DFT results

When Sc3InS6 [R3] is calculated with DFT-HSE06, the theoretical smallest direct gap is 2.85 eV, the calculated density is 3.43 g/cm^3 and the decomposition energy (negative if stable) is 49 meV per atom.
When Na4Zn3V3O12Cl [R3c] is calculated with r2SCAN, static, by perturbation theory, the static SHG d_max (parallel polarizations) is 4.44 pm/V and the powder-averaged static SHG coefficient is 2.42 pm/V.
We ran DFT-HSE06 on cubic perovskite potassium metatantalate and found that its theoretical smallest direct gap is 4.24 eV. In the lab, it shows a smallest direct gap of 4.35 eV (single crystal, spectroscopic ellipsometry).
When Ag6TlSe [Cmcm] is calculated with DFT-r2SCAN, the ρel-ph (T = 300 K, lowest-resistivity direction) is 9.75 μΩ·cm, the ratio of the largest to the smallest principal resistivity is 18.21, the electrical resistivity due to phonon scattering at 77 K, calculated with Ziman's formula and the r2SCAN functional is 3.06 μΩ·cm, the temperature coefficient of resistivity (TCR) due to electron-phonon scattering at 300 K, calculated with r2SCAN is 0.343 % per K, the electron transport lifetime τtr at 300 K (Drude model, r2SCAN) is 19.5 fs and the intraband plasma energy at the r2SCAN level is 4.17 eV.
When Zn3SiP2Se2 [P-4m2] (temperature: 300) is calculated with Boltzmann equation in r2SCAN+rVV10, the r²SCAN+rVV10 κl,avg at T = 300 K is 15.5 W/m·K, the smallest principal value of the lattice thermal conductivity tensor at 300 K from the Boltzmann transport equation with r²SCAN is 11.22 W/m·K, the highest-to-lowest directional ratio of lattice thermal conductivity κl at 300 K obtained by solving the BTE with r2SCAN force constants is 1.57, the average relative linewidth ⟨Γ/ω⟩ at 300 K from the r2SCAN phonon Boltzmann equation is 0.90 % and the off-diagonal fraction κOD/κL at 300 K (BTE, r2SCAN) is 0.65 %.
We ran r2SCAN+U on La2NiIrO6 [P21/c] and found that its shear modulus of elasticity is 55 GPa and its elastic modulus (E) is 150 GPa.
We ran DFT-r2SCAN on L11 PtCu (01-12) and found that its work function φ is 5.31 eV.
When zinc titanium nitride [P3m1] is calculated with DFT-r2SCAN, the theoretical bandgap energy is 1.35 eV.
We ran DFT-r2SCAN on the (103) surface of CaGdCo4As4 [P4/mmm] and found that its work function φ is 4.02 eV.
We ran DFT-r2SCAN on Mn5Sc2S8 (001) [I-4m2] and found that its surface formation energy is 0.54 J m⁻².
We ran strained cells' levels (r2SCAN, without spin-orbit coupling) on LaIr4Sn2GeSb9 [P1] (temperature: 300, bands: hse06, carriers: electrons, doping: 19) and found that its CBM deformation potential E_def is 2.0 eV.
We ran r2SCAN+rVV10 on KAcO2 [P21/c] and found that its volume is 19.3 Å³ per atom.
When Sc5Ni2Au3Sn3Bi2 [Imm2] is calculated with DFT-HSE06, the volume is 21.6 Å³ per atom.
When Nb3As2Te2 [P-3m1] (scheme: MBD-FI, parts: layers) is calculated with HSE06+TS, the interlayer binding energy at the HSE06+TS level is 38.9 meV/Å².
We ran Boltzmann equation in r2SCAN+rVV10 on wurtzite cadmium(II) selenide (temperature: 300) and found that its Tr(κL)/3 at 300 K from DFT (r2SCAN) and the Boltzmann transport equation is 5.25 W/m·K, its smallest principal value of the lattice thermal conductivity tensor at 300 K from the Boltzmann transport equation with r²SCAN is 5.08 W/m·K, its highest-to-lowest directional ratio of lattice thermal conductivity κl at 300 K obtained by solving the BTE with r2SCAN force constants is 1.10, its average frequency-normalised phonon broadening at 300 K from r2SCAN including dispersion interactions is 2.7 % and its off-diagonal fraction κOD/κL at 300 K (BTE, r2SCAN) is 1.19 %. Experimentally, it has a thermal conductivity of 9 W/(m K) (295 K).
When rhodium monoboride (11-21) [P-6m2] is calculated with DFT-r2SCAN, the work function φ is 4.71 eV.
When PbGe2Te3 [Cmc21] is calculated with r2SCAN+rVV10, the calculated density is 6.66 g/cm^3 and the E_coh per atom is 3.26 eV per atom.
When CaLa2C6 [P21/c] (temperature: 900, bands: hse06, carriers: electrons, doping: 19) is calculated with r2SCAN's bands fitted to HSE06's (with spin-orbit coupling), the HSE06+SOC band gap of the bands used is 2.21 eV.
When SnTe2S8O18F6 [P-1] is calculated with G0W0 from r2SCAN, the theoretical minimum direct gap minus fundamental gap from G0W0, excluding exciton binding is 0.00 eV.
We ran r2SCAN+U on K2NiO2 [I4/mmm] and found that its volume is 19.7 Å³ per atom. In experiments on K2NiO2 (I4/mmm), the volume is 20.06 Å³/atom (diffraction).
When KMoO2F [P3121] is calculated with DFT (LDA), the volume is 12.4 Å³ per atom.
When the (10-1) surface of KTlGa2Te3 [C2/m] is calculated with r2SCAN+rVV10, the surface formation energy is 0.31 J m⁻².
When CaTh3C6 [R3c] is calculated with DFT-r2SCAN, the calculated density is 8.39 g/cm^3, the decomposition energy (negative if stable) is 103 meV per atom, the E_coh per atom is 6.83 eV per atom and the DOS(EF) is 0.49 per eV per atom.
We ran DFT-HSE06 on SrCdSn2O6 [P-1] and found that its theoretical smallest direct gap is 3.54 eV, its theoretical Eg (with SOC) is 3.49 eV, its calculated density is 6.40 g/cm^3 and its decomposition energy (negative if stable) is 38 meV per atom.